In experiments on WMoS2Se2 (alloy, P63/mmc), the optical gap is 1.74 eV (nanostructure, UV-Vis absorbance). r2SCAN predicts that a vanadium-on-W substitution in WMoS2Se2 [Pmn2_1] (1 in 4) has a theoretical largest energy gap near the Fermi level of 0.696 eV and a theoretical ε(lowest unoccupied) − ε(highest occupied) of 0.000 eV.
Experimentally, Sr2ZnGe2OS6 (P-421m) has a band gap of 3.0 eV (optical). HSE06 predicts that melilite-type Sr2ZnGe2OS6 has a theoretical largest energy gap near the Fermi level of 3.619 eV and a theoretical ε(lowest unoccupied) − ε(highest occupied) of 3.619 eV.
mBJ gives ordered In0.75Al0.25Sb [Pm] a theoretical largest energy gap near the Fermi level of 0.652 eV and a theoretical ε(lowest unoccupied) − ε(highest occupied) of 0.652 eV.
DD-RSH-CAM predicts that PtBr2I2 [P-1] has a theoretical largest energy gap near the Fermi level of 1.893 eV and a theoretical ε(lowest unoccupied) − ε(highest occupied) of 1.893 eV.
In experiments on PbSe (Fm-3m), the band gap is 0.26 eV (rocksalt, direct). HISS+SOC predicts that rock salt lead monoselenide [Fm-3m] has a theoretical largest energy gap near the Fermi level of 0.242 eV and a theoretical ε(lowest unoccupied) − ε(highest occupied) of 0.242 eV.
revTPSS gives Cs3Cd3SCl5Br3 [Cm] (far pair) a theoretical largest energy gap near the Fermi level of 1.398 eV and a theoretical ε(lowest unoccupied) − ε(highest occupied) of 1.398 eV.
SCAN+rVV10 predicts that Sb substituting for Se in SrSeO3 [Pnma] (12.5% Sb) has a theoretical largest energy gap near the Fermi level of 2.641 eV and a theoretical ε(lowest unoccupied) − ε(highest occupied) of 0.438 eV.
GW (G0W0 from r2SCAN) gives a neutral O vacancy defect in AuCoO2 [R-3m] (28-atom cell) a theoretical largest energy gap near the Fermi level of 1.095 eV and a theoretical ε(lowest unoccupied) − ε(highest occupied) of 1.095 eV.
HSE06 predicts that a neutral Se-on-Hg antisite defect (site 3 of 3) in CdHg6ZnSe8 [P-42m] (32-atom cell) has a theoretical largest energy gap near the Fermi level of 0.650 eV and a theoretical ε(lowest unoccupied) − ε(highest occupied) of 0.650 eV.
r2SCAN+rVV10 predicts that Sr3Ta2O8 [R-3m] has a theoretical largest energy gap near the Fermi level of 4.844 eV and a theoretical ε(lowest unoccupied) − ε(highest occupied) of 4.844 eV.
B3LYP predicts that a neutral Te vacancy defect (site 5 of 5) in Sb6STe8 [Cm] (30-atom cell) has a theoretical largest energy gap near the Fermi level of 1.215 eV and a theoretical ε(lowest unoccupied) − ε(highest occupied) of 1.215 eV.
HSE06 predicts that an As-on-Te substitution in AgInSnTe4 [I-4] (1 in 20) has a theoretical largest energy gap near the Fermi level of 1.159 eV and a theoretical ε(lowest unoccupied) − ε(highest occupied) of 0.000 eV.
In experiments on undoped LiO (P63/mmc), the optical gap is 3.0 eV (powder, 295 K, UV/Vis diffuse reflectance). HSE06 predicts that a Cr-on-Li substitution (site 1 of 2) in Föppl-structure dilithium peroxide (1 in 36) (remark: doubtful) has a theoretical largest energy gap near the Fermi level of 1.385 eV.
HSE06 gives a neutral S vacancy defect (site 1 of 2) in ordered CdS0.6Se0.4 [Immm] (30-atom cell) a theoretical largest energy gap near the Fermi level of 0.638 eV and a theoretical ε(lowest unoccupied) − ε(highest occupied) of 0.000 eV.
When AgAlO2 (R-3m) is measured, the optical gap is 3.6 eV (powder, diffuse reflectance). DD-r2SCANH predicts that delafossite AgAlO2 [R-3m] has a theoretical largest energy gap near the Fermi level of 3.338 eV and a theoretical ε(lowest unoccupied) − ε(highest occupied) of 3.338 eV.
r2SCAN gives an Al-on-Ga substitution (site 2 of 2) in ordered Sc0.5Ga0.5N [Cm] (1 in 8) a theoretical largest energy gap near the Fermi level of 2.411 eV and a theoretical ε(lowest unoccupied) − ε(highest occupied) of 2.411 eV.